filled skutterudite Fe4EuSb12 | PBEsol (remark: not the ground state; doubtful: the run may have ended in a false, metastable or unconverged electronic or spin state) | density of electronic states g(E) within roughly 0.4 eV on either side of the Fermi level: 1.097 states/eV per atom | electron spin polarization in an energy window around EF: 9.47 %
TaZr3Se8 (#12) | HSE06+D3(BJ) | density of electronic states g(E) within roughly 0.4 eV on either side of the Fermi level: 0.249 states/eV per atom
As2PS6 (#162) | r²SCAN+rVV10 | density of electronic states g(E) within roughly 0.4 eV on either side of the Fermi level: 0.274 states/eV per atom
Ba2Pd4Sn3Bi (C222), Sb substituting for Sn (5-fold site), 1 in 9 | r2SCAN | density of electronic states g(E) within roughly 0.4 eV on either side of the Fermi level: 0.501 states/eV per atom
Al5PdRh4 (#123), neutral Pd vacancy (V_Pd), 40 atoms per supercell | r²SCAN+SOC | density of electronic states g(E) within roughly 0.4 eV on either side of the Fermi level: 0.282 states/eV per atom
Al4MgSr (#164), substitutional Ag impurity at the Mg site (Ag_Mg), on 1 of 9 sublattice sites | HSE06 (remark: doubtful) | density of electronic states g(E) within roughly 0.4 eV on either side of the Fermi level: 0.387 states/eV per atom
LaMn7O12 (Im-3), Co substituting for Mn (4-fold site), 1 in 14 | r2SCAN | density of electronic states g(E) within roughly 0.4 eV on either side of the Fermi level: 0.156 states/eV per atom | electron spin polarization in an energy window around EF: 99.11 % | total magnetization of the cell: 54 Bohr magnetons | maximum local spin moment: 3.631 Bohr magnetons
Ni7Ca3Si2 (#12), substitutional La impurity at the Ca site (La_Ca) (16-fold site), on 1 of 9 sublattice sites | PBEsol | density of electronic states g(E) within roughly 0.4 eV on either side of the Fermi level: 0.565 states/eV per atom
Nb4LaLi3O12 (#204), substitutional Ag impurity at the Li site (Ag_Li), on 1 of 6 sublattice sites | LDA | density of electronic states g(E) within roughly 0.4 eV on either side of the Fermi level: 0.196 states/eV per atom
SnGaNi (#216), neutral Ni vacancy (V_Ni), 24 atoms per supercell | r2SCAN | density of electronic states g(E) within roughly 0.4 eV on either side of the Fermi level: 0.354 states/eV per atom
Ba2InTe4 (P21/m), Y substituting for Ba (11-fold site), 1 in 8 | r²SCAN+SOC (remark: doubtful: the cells may differ in a second way, such as a distortion that only some of them made, so their differences needn't come from the stated change) | density of electronic states g(E) within roughly 0.4 eV on either side of the Fermi level: 0.130 states/eV per atom
Cd4Mn3Sc2 (#69) | HSE06 | density of electronic states g(E) within roughly 0.4 eV on either side of the Fermi level: 0.477 states/eV per atom | electron spin polarization in an energy window around EF: -23.09 % | maximum local spin moment: 4.324 Bohr magnetons
CoY2MgC (#123), substitutional Mn impurity at the Co site (Mn_Co), on 1 of 6 sublattice sites | rev-vdW-DF2 | density of electronic states g(E) within roughly 0.4 eV on either side of the Fermi level: 0.573 states/eV per atom
Sn3SbBi3 (#2), neutral Sn vacancy (V_Sn) (site 2 of 3), 28 atoms per supercell | HSE06 | density of electronic states g(E) within roughly 0.4 eV on either side of the Fermi level: 0.468 states/eV per atom
BaMg3Ga2 (P-1), neutral Mg vacancy (next to 3 Ga and 6 Mg), 36-atom cell | AM05 | density of electronic states g(E) within roughly 0.4 eV on either side of the Fermi level: 0.518 states/eV per atom
Sn (#63) | PBEsol | density of electronic states g(E) within roughly 0.4 eV on either side of the Fermi level: 0.094 states/eV per atom | Voigt–Reuss–Hill shear modulus: 17.79 GPa | VRH Young's modulus: 45.84 GPa | Hill-averaged Poisson ratio: 0.288 | HV (empirical estimate): 2.686 GPa | aggregate compressional wave velocity VP: 3.380 km s⁻¹ [experimental value: Sn (I41/amd): shear modulus 19 GPa (single crystal), Poisson's ratio 0.36, Vickers hardness 5 kgf/mm² (typical value), longitudinal speed of sound 3320 m/s (298 K, rolled); Sn (β, I41/amd): Young's modulus 54 GPa]
ZrMg3 (#123), neutral Mg vacancy (V_Mg) (next to 12 Mg), 48 atoms per supercell | PBEsol | density of electronic states g(E) within roughly 0.4 eV on either side of the Fermi level: 0.658 states/eV per atom
Ta2ScK3O9 (#164), neutral O vacancy (V_O) (next to 1 Sc and 1 Ta), 30 atoms per supercell | optB88-vdW | density of electronic states g(E) within roughly 0.4 eV on either side of the Fermi level: 0.386 states/eV per atom
Pd2AuZn3 (P4/mmm), Ag substituting for Pd, 12.5% Ag | HSE06 | density of electronic states g(E) within roughly 0.4 eV on either side of the Fermi level: 0.270 states/eV per atom
Al (#139) | LDA | density of electronic states g(E) within roughly 0.4 eV on either side of the Fermi level: 0.373 states/eV per atom
AlWBa2O6 (#139), neutral O vacancy (V_O), 30 atoms per supercell | BEEF-vdW | density of electronic states g(E) within roughly 0.4 eV on either side of the Fermi level: 0.493 states/eV per atom
AgS2 (Pa-3), neutral Ag-on-S antisite, 24-atom cell | v2-sregTM | density of electronic states g(E) within roughly 0.4 eV on either side of the Fermi level: 0.463 states/eV per atom
ordered Mo0.5W0.5B2 (#8) | LDA | density of electronic states g(E) within roughly 0.4 eV on either side of the Fermi level: 0.290 states/eV per atom
MgSrBa2 (#99), neutral Ba vacancy (V_Ba) (12-fold site), 32 atoms per supercell | N12-SX | density of electronic states g(E) within roughly 0.4 eV on either side of the Fermi level: 1.109 states/eV per atom